We ran SevenNet-l3i5 (machine-learned potential) on N1 Pd1 Zn3 (Pm-3m) and found that its longitudinal sound velocity vl (polycrystalline) is 5.080 km/s, its vt (polycrystal) is 2.139 km/s and its θD^el is 301.4 K.
We ran MVS on S4 Te1 Zr1 (P2/m) and found that its calculated lowest direct bandgap is 1.347 eV.
We ran DFT-r2SCAN on Cs1 H1 I1 Rb3 Te1 (Imm2) and found that its electron effective mass is 0.46 m0.
We ran DFT-PBEsol on MgCd2Zn2O5 (R3m) (+2% biaxial strain in the (10-10) plane) and found that its lowest zone-center optical phonon frequency (negative if imaginary) is 34.21 cm-1.
When Al2 S1 Se2 (Cm) is calculated with DFT-r2SCAN, the lowest zone-center optical phonon frequency (negative if imaginary) is 61.39 cm-1, the mean κ_lat (T = 300 K) is 12.21 W/(m·K) and the Tr(κL)/3 at 300 K with zero isotopic mass variance is 12.94 W/(m·K).
We ran r2SCAN+SOC on P2 Sc1 Ti1 V2 (I4mm) and found that its atomic volume is 14.4 Å³ per atom.
When Li2 Si1 Zn1 (F-43m) is calculated with DFT-r2SCAN, the enthalpy of formation is -0.31 eV per atom.
We ran DFT-r2SCAN on Na1 Sc1 Te2 (P-3m1) and found that its enthalpy of formation is -1.42 eV per atom.
We ran DFT-PBEsol on germanium oxide (Pna2_1) (-1% uniaxial strain along [100]) and found that its static relative permittivity is 5.5. In experiments on unstrained GeO2 (phase not stated), the static permittivity is 7.44 (in the basal plane, 298 K, infrared).
We ran r2SCAN+D3(BJ) on Be1 Cd1 Se2 (P-4m2) (+1% biaxial strain in the (001) plane, other dimensions held) and found that its E(ε) − E(0) is 1.780 meV atom⁻¹ and its half-trace of the in-plane stress tensor (compression negative) is 1.328 GPa.
We ran DFT-PBEsol on InB4As5 (Imm2) and found that its atomic volume is 15.8 Å³ per atom.
We ran rev-vdW-DF2 on 2H-MoTe2 (P63/mmc) (+0.75% uniaxial strain along [1-100]) and found that its mean ε_trans is -0.165 %.
We ran PBEsol+DMFT on Hf2 N2 Ti1 (C2/m) and found that its largest long-lived d-shell local moment in the paramagnetic state is 0.060 μB, its instantaneous d-shell moment (maximum over sites) is 1.407 μB and its quasiparticle mass enhancement 1/Z is 1.054.
We ran DFT-r2SCAN on PdCd (Pnma) and found that its atomic volume is 17.0 Å³ per atom. In experiments on PdCd (P4/mmm), the volume is 16.64 Å³/atom (diffraction).
We ran DFT-HSE06 on VRhPtZn (I-4m2) and found that its calculated band gap is 0.00 eV.
When Cu1 Ir2 Ti1 (P4/mmm) is calculated with DFT-PBEsol, the atomic volume is 13.5 Å³ per atom.
When beryllia (P4_2/mnm) (+4.5% biaxial strain in the (110) plane, other dimensions held) is calculated with Tersoff (force field), the E(ε) − E(0) is 42.81 meV atom⁻¹ and the half-trace of the in-plane stress tensor (compression negative) is 17.25 GPa.
When Sc4NSe3 (Cmmm) is calculated with DFT-PBEsol, the atomic volume is 17.5 Å³ per atom.
When F6 Pb1 Pd1 (R-3m) is calculated with PBEsol+DMFT, the largest long-lived d-shell local moment in the paramagnetic state is 0.055 μB and the instantaneous d-shell moment (maximum over sites) is 1.019 μB.
We ran DFT-HSE06 on ordered SrMgSi0.5Ge0.5 (Pmc2_1) and found that its electron effective mass is 0.36 m0.
We ran DFT-HSE06 on I3 Li7 O2 (I4/mmm) and found that its calculated band gap is 5.28 eV.
We ran DFT-PBEsol on C1 Si1 Sn1 Zr1 (P3m1) and found that its atomic volume is 18.7 Å³ per atom.
We ran rev-vdW-DF2 on 1T-tantalum diselenide (+2% uniaxial strain along [1-100], other dimensions held) and found that its N(E) within ~0.2 eV of EF is 0.562 states/eV per atom, its average electron speed at the Fermi level is 4.875 10⁵ m/s, its E(ε) − E(0) is 3.904 meV atom⁻¹ and its uniaxial normal stress (compression negative) is 2.618 GPa.
We ran DFT-r2SCAN on NaLi2Se3S6 (Imm2) and found that its atomic volume is 22.2 Å³ per atom.
We ran DFT-r2SCAN on Cu4 Si1 (Im-3m) and found that its calculated band gap is 0.00 eV.
When La1 Na1 S4 Sr2 (P2/m) is calculated with DFT-HSE06, the enthalpy of formation is -2.16 eV per atom.
When Cu1 Ti3 Zn2 (P4/mmm) is calculated with WC (remark: doubtful), the total magnetic moment per atom is 0.00 μB/atom.
We ran DFT-r2SCAN on Ni3 Y2 Zn1 (R-3m) and found that its lowest zone-center optical phonon frequency (negative if imaginary) is 52.22 cm-1.
When silver aluminum disulfide (P3m1) (+1.12% shear strain between [0001] and [11-20]) is calculated with PBEsol+D3(BJ), the calculated band gap is 1.77 eV. Experiment gives unstrained AgAlS2 (I-42d) a band gap of 3.13 eV (single crystal, room-temperature gap).
We ran DFT-PBEsol on P1 S1 Ti1 (P4/nmm) (on the lattice of ZrPS) and found that its ρλ along the c-axis is 53.58 10⁻¹⁶ Ω m².
When Sr2Ru4Si3Ge (Amm2) (at 2.5 GPa) is calculated with DFT-r2SCAN (remark: without LO-TO splitting), the top zone-centre optical mode is 421 cm-1.
We ran rVV10 on Br1 Ga1 I2 (Cm) (on the lattice of AlBrI2) and found that its calculated band gap is 1.37 eV.